DFT results

hexagonal Cr2N by DFT (PBEsol) -> calculated band gap 0.00 eV; vs observed: band gap 0 eV (metallic, no gap)
cubic SnSi3C4 [P-43m], under biaxial strain of +1% in the (111) plane by PBE0@PBE -> calculated band gap 3.08 eV
cubic Zr3SiO8 [P-43m], uniaxial strain ∥ [110]: +2.4% by DFT (PBE) -> calculated band gap 3.73 eV
trigonal Pb3HfZrTiO9 [P3m1] by DFT (PBE) -> calculated band gap 2.78 eV
monoclinic NbW3S5Se3 [Pm], under biaxial strain of +2.25% in the (001) plane by PBE+D3(BJ) -> calculated band gap 0.00 eV
HfTa3O8 [Pmmm], -1.5% uniaxial strain along [010] by DFT (PBEsol) -> calculated band gap 0.00 eV
MgSnN2 [R-3m] by DFT (PBEsol) -> calculated band gap 1.90 eV; vs observed: MgSnN2 (alloy, Fm-3m): band gap 2.3 eV
tetragonal CdSnTe2 [P4mm] by HSE03 -> calculated band gap 0.00 eV
chlorargyrite (AgCl), sheared by +3% between the [001] and [110] axes by HSE06@PBE -> calculated band gap 2.34 eV; vs observed: unstrained AgCl (Fm-3m): band gap 3.0 eV
monoclinic Ga3AlO6 [Cm], under biaxial strain of -1% in the (010) plane by HSE06@PBE -> calculated band gap 4.61 eV; vs observed: Al0.5Ga1.5O3 (alloy, monoclinic beta, C2/m): band gap 5.15 eV (film, XPS energy loss onset)
AlN, uniaxially strained by +1.6% along [0001], zero transverse strain by GW (G0W0 from PBE) -> calculated band gap 5.44 eV; vs observed: unstrained AlN (hexagonal, P63mc): band gap 6.28 eV (0 K)
hexagonal NbW3S8 [P-6m2] by DFT (r2SCAN) -> calculated band gap 0.00 eV